At the r²SCAN+U shifted to the HSE06 gap level, Ca2MnNbO6 (P21/c) shows a refractive index at 589 nm (at 52° from c) of 2.26, a refractive index at 589 nm (at 39° from a) of 2.38 and a refractive index at 589 nm (at 35° from b) of 2.42.

At the r²SCAN+U+rVV10 shifted to the HSE06 gap level, CsNpVBr6 (P312) shows a refractive index at 589 nm (across c) of 1.75 and a refractive index at 589 nm (along c) of 1.71.

At the r²SCAN+rVV10 shifted to the HSE06 gap level, Rb2TeSe2 (Imm2) shows a refractive index at 589 nm (along a) of 3.78, a refractive index at 589 nm (along b) of 2.02 and a refractive index at 589 nm (along c) of 4.07.

According to r²SCAN shifted to the HSE06 gap, Bi2TiO5 (C2/c) has a refractive index at 589 nm (along b) of 2.27, a refractive index at 589 nm (along c) of 2.29 and a refractive index at 589 nm (perpendicular to the bc plane) of 2.30.

At the r²SCAN+rVV10 shifted to the HSE06 gap level, C<sub>14</sub>H<sub>14</sub>O<sub>3</sub> (P2<sub>1</sub>) shows a refractive index at 589 nm (perpendicular to the bc plane) of 1.62, a refractive index at 589 nm (along b) of 1.81 and a refractive index at 589 nm (along c) of 2.09.

At the r²SCAN shifted to the HSE06 gap level, NaSH (P2<sub>1</sub>/m) shows a refractive index at 589 nm (at 8° from c) of 1.85, a refractive index at 589 nm (along b) of 1.85 and a refractive index at 589 nm (nearly perpendicular to the bc plane) of 1.86.

At the r²SCAN shifted to the HSE06 gap level, Ba<sub>3</sub>NiON<sub>2</sub> (P4/mmm) shows a refractive index at 589 nm (across c) of 2.91 and a refractive index at 589 nm (along c) of 3.21.

According to r²SCAN+rVV10 shifted to the HSE06 gap, CaPa<sub>2</sub>S<sub>6</sub> (P-31m) has a refractive index at 589 nm (across c) of 2.74 and a refractive index at 589 nm (along c) of 2.46.

At the r²SCAN+rVV10 shifted to the HSE06 gap level, MgInBr3 (Pnma) shows a refractive index at 589 nm (along a) of 2.27, a refractive index at 589 nm (along b) of 2.30 and a refractive index at 589 nm (along c) of 2.20.

At the r²SCAN shifted to the HSE06 gap level, LuGaTeO<sub>6</sub> (P312) shows a refractive index at 589 nm (across c) of 1.92 and a refractive index at 589 nm (along c) of 1.88.

At the r²SCAN shifted to the HSE06 gap level, Na2Ti2As2O (I4/mmm) shows a refractive index at 589 nm (across c) of 2.75 and a refractive index at 589 nm (along c) of 2.99.

According to r²SCAN shifted to the HSE06 gap, Li<sub>2</sub>O (P4<sub>2</sub>/mnm) has a refractive index at 589 nm (across c) of 1.69 and a refractive index at 589 nm (along c) of 1.56. As measured, Li2O (Fm-3m) has a refractive index of 1.644 (at 589 nm, handbook value) and a refractive index of 1.64 (at 590 nm).